Simulation summary

sodium tungsten oxide (NaW4O8) (space group I4/m) was studied in r²SCAN, where its atomic volume equals 11 Å³/atom.

Within r²SCAN, PrZrO2N (space group P2_1/c) is found to have an atomic volume of 14 Å³/atom.

Measurements on PrScO3 (Pnma) find a volume of 13.01 Å³/atom (298 K, diffraction). perovskite PrScO3 was studied in r²SCAN, where its atomic volume equals 13 Å³/atom.

Within r²SCAN, calcium aluminum selenide (CaAl2Se4) (space group I422) is found to have an atomic volume of 25 Å³/atom.

As measured, TiO2 (P42/mnm) has a volume of 10.41 Å³/atom (diffraction). Within r²SCAN, titanium oxide (TiO2) (space group Cmmm) is found to have an atomic volume of 11 Å³/atom.

In the lab, LaPt2B (P6222) shows a volume of 17.38 Å³/atom (diffraction). Within r²SCAN+rVV10, LaPt2B (space group P6222) is found to have an atomic volume of 18 Å³/atom.

MgVN2 (space group R-3m) was studied in r²SCAN, where its atomic volume equals 9 Å³/atom.

thallium molybdenum oxide (Tl4MoO5) (space group C2) was studied in r²SCAN, where its atomic volume equals 19 Å³/atom.

rhodium copper hydride (RhCuH4) (space group P4/mmm) was studied in r²SCAN, where its atomic volume equals 7 Å³/atom.

Within r²SCAN+rVV10, rubidium lithium iridium hydride (Rb2LiIrH6) (space group Fm-3m) is found to have an atomic volume of 13 Å³/atom.

Within r²SCAN+rVV10, La3P2I (space group P-3m1) is found to have an atomic volume of 30 Å³/atom.

zinc zirconium nitride (ZnZrN2) (space group P-3m1) was studied in r²SCAN+D4, where its atomic volume equals 12 Å³/atom.

Within r²SCAN+rVV10, ZnSe9 (space group C2) is found to have an atomic volume of 25 Å³/atom.

RbSiH3 (space group P21/m) was studied in r²SCAN+rVV10, where its atomic volume equals 18 Å³/atom.

potassium lithium lead telluride (KLiPb2Te3) (space group R3m) was studied in r²SCAN, where its atomic volume equals 34 Å³/atom.

Within GGA-PBE, LiBaCaAu (space group Pmmn) is found to have an atomic volume of 33 Å³/atom.